Calculated properties

compound  space group  case  lab value  method  V/N [Å³/atom]
CsO  Cmce  +0.75% uniaxial strain along [010]  unstrained CsO (Immm): volume 26.11 Å³/atom (diffraction)  GAM  28.4
AuCl  I41/amd  +1.5% biaxial strain in the (001) plane  -  DFT (PBEsol)  25.1
Be2Zn3Se4Te  R3m  -1% biaxial strain in the (11-20) plane  -  r2SCAN meta-GGA  21.3
Ca2SSe  R3m  -  -  WC  24.3
In2GaAlP4  P3m1  -  -  r2SCAN meta-GGA  23.0
Mo3Cu  Cmmm  -  -  DFT (PBEsol)  14.5
Zr4AgGa  I422  -1.6% uniaxial strain along [100]  -  r2SCAN meta-GGA  20.7
NiAsTe  Pmn21  -  -  DFT (PBEsol)  18.9
SrAg4P2  R-3m  -  -  HISS  19.9
MgMo2O4  Fd-3m  at 3 GPa  -  r2SCAN+SOC  10.9
MgZnAl  P-62m  -  -  DFT (PBEsol)  17.5
NbPdGe  P63/mmc  -  -  r2SCAN meta-GGA  15.8
KB3S5  P1  -2.4% uniaxial strain along [010]  -  MACE-MPA-0 (machine-learned potential)  21.4
Rb3BrI2  P-3m1  -  -  DFT (PBEsol)  45.6
Zr2Al  I4/mcm  +4.5% uniaxial strain along [100]  -  MACE-MPA-0 (machine-learned potential)  21.0
SrCaPb2TeSe3  Pm  -  -  PET-OMat-S (machine-learned potential)  31.2